Computed values

* MgZn2O3 (space group Imm2): HSE06 calculated VBM–CBM gap 3.21 eV; vs experimental value: MgZn2O3 (alloy, P63mc): band gap = 3.99 eV (film, optical transmission)
* C1 Hf2 Ir6 (space group Fm-3m, No. 225): HSE06 calculated VBM–CBM gap 0.00 eV
* Sr2As2O2Se3 (space group C2/m): DD-r²SCANH+SOC calculated VBM–CBM gap 1.44 eV
* chalcopyrite CdGeP2, (001) plane strained biaxially by -0.5%: SCAN+rVV10 calculated VBM–CBM gap 1.22 eV; vs experimental value: unstrained CdGeP2 (I-42d): band gap = 1.72 eV